Formula, Symmetry, System, Method, Remark, Result, lab value
Cd2Zn2S3Se, "P3m1, #156", -, DFT-PBE, -, hole mass (harmonic mean over directions) 0.406 m_e, -
MoSeTe, -, ultrathin sheet, DFT-PBEsol, -, electron affinity 3.85 eV, -
Hf3SnO8, "P-4m2, #115", pressure: 6 GPa, HSE06@PBE, -, calculated band gap 4.37 eV, -
SnSSe, "C2, #5", -, DFT (LDA), -, calculated smallest direct gap 0.349 eV, -
AgCuPdSn, "F-43m, #216", -, MACE-MPA-0 (machine-learned potential), -, elastic constant C11 92.44 GPa; elastic constant C12 105.3 GPa; elastic constant C44 44.56 GPa, -
double perovskite Sr2CoWO6, "I4/m, #87", -, BLYP, -, largest spin moment on one atom 2.520 μB, "Sr2CoWO6 (P21/c): ordered moment 2.35 μB (powder, for Co, 4 K, neutron diffraction)"
BiBa2NbO6, "P4/mmm, #123", -, MACE-MPA-0 (machine-learned potential), -, formation energy -2.47 eV per atom, -
CaZrO3, "P3m1, #156", under biaxial strain of +1% in the (0001) plane, HSE06@PBE, -, calculated smallest direct gap 5.629 eV, -
FePtSb, "P-62m, #189", -, DFT-PBE, -, magnetic moment 0.90 μB per atom, -
Ga3SbAs2, P3m1, -, PET-OMAD-S (machine-learned potential), without LO-TO splitting, highest zone-center phonon 251 cm⁻¹, -
Pb3SnI8, "P3m1, #156", -, rev-vdW-DF2, doubtful, hole mass (harmonic mean over directions) 1.246 m_e, -
LiPbGe, "P63/mmc, #194", -, DFT (LDA), without LO-TO splitting, highest zone-center phonon 300 cm⁻¹, -
TaMoS4, "P-6m2, #187", -, rev-vdW-DF2, -, formation energy -1.19 eV per atom, -
ZrTi3Se5Te3, "P3m1, #156", -, PET-OMAD-S (machine-learned potential), doubtful: it includes the strain energy of another functional's geometry, formation energy -1.03 eV per atom, -
inverse Heusler Fe2NiSi, -, pressure: 15 GPa, DFT-PBEsol, -, lattice constant a 5.455 Å; density 8.123 g/cm³; mean distance to the nearest neighbour 2.362 Å; shortest distance from Fe to its first shell of neighbours 2.362 Å; longest distance from Fe to its first shell of neighbours 2.362 Å; change in volume -5.815 %, "Fe2NiSi (inverse Heusler, Hg2CuTi type, F-43m) at ambient pressure: a = 5.671 Å (XRD refinement)"
berlinite-type GaPO4, -, under biaxial strain of +3.6% in the (0001) plane, DFT (LDA), -, lattice constant a 5.005 Å; lattice constant c 10.77 Å; density 3.510 g/cm³; mean distance to the nearest neighbour 1.581 Å; shortest distance from Ga to its first shell of neighbours 1.808 Å; longest distance from Ga to its first shell of neighbours 1.816 Å, "unstrained GaPO4 (trigonal (quartz form), P3121): density 3.54 g/cm³ (X-ray density); unstrained GaPO4 (α-quartz homeotype, P3121): a = 4.901, c = 11.048 Å (single crystal, 298 K)"
NaAuC2N2, "R-3, #148", -, DFT-PBEsol, doubtful, hole mass (harmonic mean over directions) 0.339 m_e, -
anti-K2NiF4-type Ca4As2O, -, -, HSE06@PBE, -, calculated band gap 2.12 eV, -
Cd2TeSe, "P-4m2, #115", -, DFT-PBE, without LO-TO splitting, highest zone-center phonon 155 cm⁻¹, -
WSbBi, "Pmn21, #31", -, DFT-PBE, -, formation energy 0.57 eV per atom, -
D019 Fe3Sn, "P63/mmc, #194", spin-paired calculation, DFT-PBEsol, doubtful: it includes the strain energy of another functional's geometry, energy relative to the ferromagnetic start 367.9 meV per Fe atom, -
rhombohedral In2O3, -, -, HSEsol, -, calculated smallest direct gap 2.621 eV, "In2O3 (cubic bixbyite, Ia-3): band gap 2.7 eV (single crystal, photoemission)"
ScAlO3, "R3c, #161", same cell size and shape as ScGaO3, DFT-PBE, -, mean distance to the nearest neighbour 1.970 Å; mean distance from the Al site to its 6 nearest neighbours 2.018 Å, -
Cd3SSeTe, "P3m1, #156", -, DFT-PBEsol, -, volume 28.8 Å³ per atom, -